| Formula | Space group | System | Method | Remark | Result | experiment |
|---|---|---|---|---|---|---|
| MgGeZn<sub>2</sub>O<sub>4</sub> | I-42m, #121 | - | r2SCAN | - | volume 12.8 Å³ per atom | - |
| AgNi2IO6 | R3 | - | PBEsol+DMFT | not the ground state | highest long-lived on-site d-electron moment in the paramagnetic (PM) phase 1.885 μB; maximum short-time (τ = 0) d-shell moment 1.924 μB | - |
| Y<sub>4</sub>SeO<sub>2</sub> | R-3m, #166 | +0.5% biaxial strain parallel to (11-20) | HSE06 | - | density of states within about 0.2 eV of the Fermi energy 0.317 states/eV per atom; strain energy E<sub>s</sub> 0.562 meV/atom; average in-plane stress (σ<sub>xx</sub> + σ<sub>yy</sub>)/2 (tensile > 0) 0.910 GPa | - |
| MgZn4SSe4 | I-4m2 | - | GW (G0W0@HSE06) | - | theoretical band-gap energy 3.14 eV | - |
| NbPt<sub>2</sub>Al<sub>5</sub> | I4/mmm, #139 | - | PBEsol+DMFT | - | theoretical band-gap energy 0.00 eV | - |
| Sc<sub>2</sub>PbSb | Cmcm, #63 | - | PBEsol | - | θ<sub>D</sub> from elastic constants 243.2 K | - |
| Sb2Te3 | R-3c | +2% uniaxial strain along [1-100] | SevenNet-l3i5 (machine-learned potential) | - | volume 38.2 Å³ per atom | unstrained Sb2Te3 (R-3m): volume = 31.97 Å³/atom (302 K, diffraction) |
| CaSnTeO<sub>6</sub> | P312, #149 | +3% uniaxial deformation along [1-100] | r2SCAN | - | average electron effective mass 0.42 mₑ | - |